Calculated properties

Calculations on NbVFe$_{2}$Sb$_{2}$ [P$\bar{4}$m2] with LDA yield a theoretical electronic band gap of 0.20 eV.

In experiments on unstrained KTaO3 (Pm-3m), the band gap is 3.55 eV (295 K, spectroscopic ellipsometry). With PBE, we obtain for perovskite KTaO$_{3}$ ((001) in-plane biaxial strain of +1%) a theoretical electronic band gap of 2.03 eV.

Calculations on Cd2ZnS2Se [I-4m2] with PBE0@PBE yield a theoretical electronic band gap of 2.67 eV.

Measurements on ZnS (F-43m) find a band gap of 3.68 eV (zinc blende, direct, bulk). With PBE, we obtain for zinc blende ZnS [F$\bar{4}$3m] a theoretical electronic band gap of 2.22 eV.

Measurements on BP (zinc blende, F-43m) find a band gap of 2.0 eV. With HSE06, we obtain for wurtzite BP a theoretical electronic band gap of 1.68 eV.

Calculations on InBSb$_{2}$ [P$\bar{4}$m2] with HSE06 yield a theoretical electronic band gap of 0.00 eV.

With PBE, we obtain for Ti$_{2}$AgAl [I4/mmm] (at the lattice parameters of Ti$_{2}$CuAl) a theoretical electronic band gap of 0.00 eV.

With HSE06, we obtain for AlB$_{3}$N$_{4}$ [P$\bar{4}$3m] a theoretical electronic band gap of 4.94 eV.

With PBEsol, we obtain for Ni$_{2}$AgSn [Fm$\bar{3}$m] a theoretical electronic band gap of 0.00 eV.

Calculations on ordered Sc$_{0.75}$Al$_{0.25}$N [P$\bar{6}$m2] with GLLB-SC yield a theoretical electronic band gap of 2.61 eV.

Experiment gives unstrained SiC (beta, F-43m) a band gap of 2.4 eV. Calculations on zinc blende SiC ((110) in-plane biaxial strain of +1.5%) with LDA yield a theoretical electronic band gap of 1.24 eV.

When SrSe (Fm-3m) is measured, the band gap is 3.81 eV (NaCl structure, 2 K, indirect, X-Gamma). With r2SCAN+D3(BJ), we obtain for rock-salt SrSe [Fm-3m] a theoretical electronic band gap of 2.62 eV.

When CdTe (F-43m) is measured, the band gap is 1.45 eV (cubic). With HSE06@PBE, we obtain for zinc-blende CdTe [F-43m] a theoretical electronic band gap of 1.45 eV.

Calculations on ZnSiN$_{2}$ [R$\bar{3}$m] with HSE06@PBE yield a theoretical electronic band gap of 3.65 eV.

In the lab, unstrained SiO2 (quartz, P3121) shows a band gap of 9.0 eV (approximate). Calculations on α-quartz SiO$_{2}$ [P3$_{1}$21] ((0001) in-plane biaxial strain of +1.2%) with PBE yield a theoretical electronic band gap of 6.15 eV.

With TASK, we obtain for SrZn$_{2}$As$_{2}$ [P$\bar{3}$m1] a theoretical electronic band gap of 1.27 eV.